Calculated properties

compound & symmetry & case & observed & method & volume [Å³ per atom] \\
\hline
TiGeO$_{4}$ & I$\bar{4}$m2 & - & - & PBEsol & 11 \\
Au$_{3}$Cu & I4/mmm & (100) in-plane biaxial strain of +2.4% & unstrained Au3Cu (Pm-3m): volume 15.76 Å³/atom (diffraction) & optB88-vdW & 17 \\
Mg3V2O8 & Cmce & +0.5% biaxial strain in the (100) plane & - & r2SCAN+rVV10 & 11 \\
Ca$_{2}$MgSe$_{3}$ & P$\bar{3}$m1 & - & - & r2SCAN & 24 \\
MoPt$_{4}$ & I4/m & - & - & PBEsol & 15 \\
Zr$_{2}$CuAs$_{4}$ & P$\bar{4}$m2 & (001) in-plane biaxial strain of +0.75% & - & MACE-MPA-0 (machine-learned potential) & 19 \\
orthorhombic InVO$_{4}$ & - & - & volume 13.53 Å³/atom (diffraction) & r2SCAN+rVV10 & 13 \\
Ir$_{3}$Ga$_{2}$Al & P4/mmm & - & - & HSE06 & 14 \\